{"compound": "Sn3Si2Ge5", "space_group": "R3m", "method": "GFN1-xTB (tight binding)", "volume [Å³ per atom]": 26.0}
{"compound": "β-TaNO", "space_group": "P21/c", "system": "-1.2% uniaxial strain along [001]", "observed": "unstrained TaNO (P21/c): volume = 10.76 Å³/atom (diffraction)", "method": "PET-OMAD-S (machine-learned potential)", "volume [Å³ per atom]": 10.5}
{"compound": "SrLaZnTaO6", "space_group": "F-43m", "method": "DFT (PBEsol)", "volume [Å³ per atom]": 12.7}
{"compound": "SrCaCu2S4", "space_group": "P4/mmm", "method": "DFT (PBE)", "volume [Å³ per atom]": 21.3}
{"compound": "Mg2ZrTiS6", "space_group": "R3", "system": "-2% uniaxial strain along [11-20]", "method": "PET-OMAD-S (machine-learned potential)", "volume [Å³ per atom]": 19.5}
{"compound": "TiMoAl4", "space_group": "Amm2", "method": "DFT (r2SCAN)", "volume [Å³ per atom]": 15.3}
{"compound": "MnFe2Ni3", "space_group": "P4/mmm", "system": "+1% biaxial strain in the (001) plane", "method": "DFT (PBE)", "remark": "doubtful", "volume [Å³ per atom]": 11.4}
{"compound": "Zr6C5N", "space_group": "P-3m1", "method": "DFT (r2SCAN)", "volume [Å³ per atom]": 12.9}
{"compound": "SnCdSeTe", "space_group": "R3m", "method": "rev-vdW-DF2", "volume [Å³ per atom]": 27.6}
{"compound": "C", "space_group": "Ia-3", "observed": "C (Fd-3m): volume = 5.67 Å³/atom (diffraction)", "method": "PET-OMat-S (machine-learned potential)", "volume [Å³ per atom]": 5.6}
{"compound": "Ba3ZrTi2O9", "space_group": "P4/mmm", "system": "+3% biaxial strain in the (100) plane", "method": "SevenNet-0 (machine-learned potential)", "volume [Å³ per atom]": 14.5}
{"compound": "β-Nb3Br8", "observed": "volume = 25.64 Å³/atom (diffraction)", "method": "SevenNet-l3i5+D3(BJ) (machine-learned potential)", "volume [Å³ per atom]": 25.6}
{"compound": "CdZnSSe", "space_group": "P3m1", "system": "-1.6% uniaxial strain along [0001]", "method": "DFT (LDA)", "volume [Å³ per atom]": 22.8}
{"compound": "wurtzite AlN", "space_group": "P63mc", "observed": "volume = 10.43 Å³/atom (diffraction)", "method": "r2SCAN+D3(BJ)", "volume [Å³ per atom]": 10.4}
{"compound": "Pb4Bi2PN", "space_group": "Amm2", "method": "DFT (r2SCAN)", "volume [Å³ per atom]": 27.2}
{"compound": "Mg3Li2Au", "space_group": "P-3m1", "method": "RPBE", "volume [Å³ per atom]": 19.0}
{"compound": "TiCu2Al", "space_group": "P4/mmm", "observed": "TiCu2Al (Fm-3m): volume = 13.66 Å³/atom (diffraction)", "method": "MACE-MPA-0 (machine-learned potential)", "remark": "doubtful: it relaxed to a cell whose proportions differ from the given one's by over 8%", "volume [Å³ per atom]": 14.1}
{"compound": "ZrTiO4", "space_group": "Pmn21", "system": "+3% uniaxial strain along [100]", "method": "rigid-ion Morse (force field)", "volume [Å³ per atom]": 19.5}
{"compound": "SiSn", "space_group": "R3m", "method": "PET-OMat-S (machine-learned potential)", "volume [Å³ per atom]": 28.0}
{"compound": "Cd2AsF", "space_group": "R3m", "system": "at 2 GPa", "method": "DFT (PBE)", "volume [Å³ per atom]": 19.6}
{"compound": "Y2O3", "space_group": "P21/m", "system": "+0.75% biaxial strain in the (010) plane", "observed": "unstrained Y2O3 (Ia-3): volume = 14.87 Å³/atom (diffraction)", "method": "DFT (LDA)", "volume [Å³ per atom]": 13.2}
{"compound": "CdHgSe2", "space_group": "R3m", "method": "DFT (PBEsol)", "volume [Å³ per atom]": 28.6}
{"compound": "K3B2Nb3O12", "space_group": "P31m", "system": "+1.6% biaxial strain in the (0001) plane", "observed": "unstrained K3B2Nb3O12 (P31m): volume = 13.16 Å³/atom (diffraction)", "method": "SevenNet-l3i5 (machine-learned potential)", "volume [Å³ per atom]": 14.1}
{"compound": "ZrAg", "space_group": "R-3m", "observed": "ZrAg (P4/nmm): volume = 19.85 Å³/atom (diffraction)", "method": "DFT (LDA)", "volume [Å³ per atom]": 18.6}